DFT results

According to r²SCAN, monoclinic InTlNa2Br4 in #10 has a lowest optical phonon at the zone centre (negative if imaginary) of 27.71 cm⁻¹.
In experiments on unstrained LiSO3F (C2/m), the volume is 13.50 Å³/atom (diffraction). According to r2SCAN+D3(BJ), LiSO3F in C2/m (-1.5% biaxial strain in the (001) plane) has a volume of 12.0 Å³/atom.
According to MACE-MPA-0 (machine-learned potential), tetragonal La2Mg3Sr in #123 has a shear modulus (Hill average) of 18.74 GPa, a Young's modulus (Hill average) of 47.06 GPa, an elastic constant C11 of 47.02 GPa, an elastic constant C12 of 25.65 GPa, an elastic constant C13 of 25.12 GPa and an elastic constant C33 of 43.23 GPa.
At the LDA level, tetragonal AlMgNS in #123 shows a volume of 12.3 Å³/atom.
According to HSE06, PdPt2Al3 in P4/mmm has a volume of 14.3 Å³/atom.
At the PBEsol+D3(BJ) level, monoclinic KRbCs2Cl4 in #10 (remark: doubtful) shows a hole mass (harmonic mean over directions) of 1.647 m_e.
At the PET-OMat-S (machine-learned potential) level, CdHg2ZnS4 in Cm (-1% uniaxial strain along [100]) (remark: without LO-TO splitting) shows a highest zone-center phonon frequency of 296 cm-1.
According to r²SCAN, Mg4Cu3AgAl4 in P2/m has a density of 4.305 g/cm³, a mean distance to the nearest neighbour of 2.659 Å, a lattice constant a of 5.226 Å, a lattice constant b of 5.240 Å, a lattice constant c of 7.095 Å and a β of the conventional cell of 91.03 °.
According to OFR2, cubic InNiPdTi in #216 has a theoretical band gap of 0.00 eV.
At the HSE06+D3(BJ) level, Sn7GeAs8Se8 in P2 (at 1 GPa) shows a theoretical band gap of 1.87 eV.
At the HSE06 level, MnZnSn2O6 in R3 shows a net magnetic moment of 0.50 μB/atom.
At the RPA@r2SCAN level, HgInCl in F-43m shows a formation energy of -0.50 eV/atom.
According to r²SCAN, CdHe2TiF6 in Fm-3m has a volume of 13.7 Å³/atom.
According to r²SCAN, tetragonal Cu2TaTiGe4 in #99 has a volume of 14.9 Å³/atom.
According to r²SCAN, orthorhombic Cr2MnMo3V6 in #65 has a lowest optical phonon at the zone centre (negative if imaginary) of 152.3 cm⁻¹.
At the HSE06+D3 level, rhombohedral P in #166 (at p = 4 GPa) shows a lowest optical phonon at the zone centre (negative if imaginary) of 53.41 cm⁻¹.